DFT results

[r²SCAN] In2AlP3 (I-4m2): E_form = -0.48 eV/atom
[r2SCAN+U+rVV10] Pt₃CoO₆ (Cmmm): E_form = -0.85 eV/atom
[r2SCAN+rVV10] Hf2Rh (Fd-3m): E_form = -0.63 eV/atom; vs experiment: formation enthalpy -201 kJ/mol (give or take 0.016)
[r²SCAN] Ni₂MgBa (Pmma): E_form = 0.04 eV/atom
[r²SCAN] SmRhBi (Pnma): E_form = -0.83 eV/atom
[r²SCAN] C14 Fe₂Sc (P6₃/mmc): E_form = -0.15 eV/atom
[r²SCAN] Ir₃PrB₂ (P6/mmm): E_form = -0.68 eV/atom
[r2SCAN+rVV10] TiCu₃RbSe₄ (P4̄3m): E_form = -0.67 eV/atom
[r2SCAN+rVV10] Hf₃LiN₄ (I4/mmm): E_form = -1.88 eV/atom
[r²SCAN] AlCo₂O₄ (Imma): E_form = -2.04 eV/atom
[r²SCAN] CoHf₂P (P2₁/m): E_form = -0.93 eV/atom
[r²SCAN] MnLu₈Ge₃O₂₀ (P1): E_form = -3.11 eV/atom
[r²SCAN] ScSbO₄ (P2/c): E_form = -2.56 eV/atom
[r²SCAN] PdSi₁₅C₁₆ (I4̄2m): E_form = -0.13 eV/atom
[r²SCAN] Mg₃SeS₂ (P3̄m1): E_form = -1.60 eV/atom
[r²SCAN] chalcopyrite CdSiAs₂: E_form = -0.20 eV/atom; vs experiment: formation enthalpy -74.5 kJ/mol, or -0.193 eV/atom